DFT results

ZnSbAs [P3m1] | PET-OMAD-S (machine-learned potential) | V/N: 21.1 Å³ per atom
AlTe2 [P-1, triclinic] | HSE06+D3 | computed minimum direct band gap: 1.008 eV | Hill shear modulus: 9.15 GPa | E_Hill: 22.38 GPa | Voigt-Reuss-Hill Poisson ratio ν_VRH: 0.223
Mn2FeGa [F-43m] | mBEEF (remark: doubtful) | E_f: 0.04 eV/atom
hcp Cd [P63/mmc], at 4.5 GPa | rSCAN (remark: doubtful: the k-mesh, or the interpolation on it, may be too coarse) | V/N: 20.1 Å³ per atom; vs measured: Cd (P63/mmc) at ambient pressure: volume = 21.59 Å³/atom (diffraction)
Ag5Au2 [I4/mmm, tetragonal], +1% biaxial strain in the (100) plane | HISS (remark: doubtful: the k-mesh, or the interpolation on it, may be too coarse) | density of states within about 0.2 eV of the Fermi energy: 0.182 states/eV per atom
PbSn2ZnTe4 [Pmm2, orthorhombic], at 0.5 GPa | WC | computed band-gap energy: 0.00 eV
TiMnRu2 [P4/mmm, tetragonal] | MACE-MPA-0 (machine-learned potential) | V/N: 14.0 Å³ per atom
Pt2Ni3Al5 [C2/m], +3% biaxial strain in the (001) plane | optB88-vdW | density of states within about 0.2 eV of the Fermi energy: 0.388 states/eV per atom
ordered GeSe0.5Te0.5 [Cm, monoclinic] | r2SCAN0 | computed minimum direct band gap: 1.646 eV
CoRu7 [Fm-3m, cubic] | r²SCAN | E_f: 0.19 eV/atom
Sc2FeGa4Ge2 [I4/mmm, tetragonal] | MACE-MPA-0 (machine-learned potential) | E_f: -0.45 eV/atom
Sc6GeTe3Se2 [C2/m] | GGA-PBEsol | E_f: -1.35 eV/atom
CsCrTe2 [R3m], at 0.5 GPa | SCAN | computed band-gap energy: 0.70 eV
Pb3CdS2Se2 [R3m], -0.75% biaxial strain in the (11-20) plane | vdW-DF-cx (remark: doubtful) | average electron effective mass: 0.15 m0
K4CdCl6 (tetrapotassium cadmium hexachloride) [R-3c, rhombohedral], +3% biaxial strain in the (0001) plane, other dimensions held | r²SCAN | E_strain: 5.419 meV/atom | mean in-plane stress (negative in compression): 1.133 GPa
Ag2ScInS4 [P222_1, orthorhombic] | sX-LDA | computed band-gap energy: 2.20 eV
Ni8AuAgSn2 [P3m1, trigonal] | DFT-LDA | computed band-gap energy: 0.00 eV
MnAu2Ga [Fm-3m, cubic] | r²SCAN | V/N: 16.4 Å³ per atom
Y3Lu3Al2N [Fmm2] | r²SCAN | V/N: 23.4 Å³ per atom
Ag2ZnSiSe2Te2 [C2, monoclinic] | PET-OMat-S (machine-learned potential) | E_f: -0.26 eV/atom
CrS (chromium monosulfide) [P6_3/mmc, hexagonal], +1.2% biaxial strain in the (0001) plane | WC | density of states within about 0.2 eV of the Fermi energy: 0.685 states/eV per atom | mean magnitude of the group velocity on the Fermi surface: 3.136 10⁵ m/s | maximum local spin moment: 2.407 μ_B; vs measured: unstrained CrS (monoclinic, C2/c): ordered moment = 3.4 μB (for Cr, neutron diffraction)
PdBiSn [R3m, rhombohedral] | PBEsol+DMFT | largest local d moment surviving at long times in the paramagnet: 0.000 μ_B | largest instantaneous d-shell magnetic moment: 0.696 μ_B | quasiparticle mass enhancement factor m*/mb: 1.006
WMoS3Se, atomically thin sheet, +1% uniaxial strain in its plane, at right angles to a shortest lattice vector | HISS | computed band-gap energy: 2.17 eV
RuPdAs [F-43m, cubic] | GGA-PBEsol | E_f: -0.20 eV/atom
CaSbO3 [C2/m, monoclinic], on the lattice of BaSbO3 | GGA-PBEsol | bulk modulus K: 79 GPa
InGa2Al3P6 [R3, rhombohedral], on the lattice of InGa2Al3As6 | PET-MAD-S 1.6+D3(BJ) (machine-learned potential) | second-order elastic constant C44: 35.64 GPa | Voigt-Reuss-Hill Poisson ratio ν_VRH: 0.177 | longitudinal wave velocity of the polycrystalline aggregate: 5.894 km/s | polycrystalline transverse sound velocity: 3.694 km/s | Debye temperature from elastic constants: 423.5 K
Zn2Pb5S5Se2 [Cm, monoclinic] | r²SCAN | mean Zn-site bond distance (CN = 6): 2.850 Å
HfCdGa2 [P4/mmm, tetragonal], on the lattice of HfZnGa2 | DFT-LDA | density of states within about 0.2 eV of the Fermi energy: 0.286 states/eV per atom | mean magnitude of the group velocity on the Fermi surface: 8.255 10⁵ m/s
Au [Fm-3m] | r²SCAN | V/N: 17.6 Å³ per atom; vs measured: volume = 16.96 Å³/atom (diffraction)
Lu2HfN2S2 [I4/mmm, tetragonal] | MACE-MPA-0 (machine-learned potential) | second-order elastic constant C11: 281.3 GPa | second-order elastic constant C12: 85.56 GPa | second-order elastic constant C13: 52.95 GPa | second-order elastic constant C33: 278.8 GPa | second-order elastic constant C44: -127.0 GPa
GdH3 (gadolinium(III) hydride) [P6_3/mmc, hexagonal], -1% biaxial strain in the (0001) plane | HSE | density of states within about 0.2 eV of the Fermi energy: 0.016 states/eV per atom | maximum local spin moment: 6.863 μ_B
Li2PdSe2 [Cmc2_1, orthorhombic] | DFT-LDA (remark: doubtful: it includes the strain energy of another functional's geometry) | E_f: -0.86 eV/atom